Simulation summary

In experiments on Mo3S4 (R-3), the volume is 18.99 Å³/atom (diffraction). When Mo3S4 [R-3] is calculated with r2SCAN, the volume is 19 Å³/atom.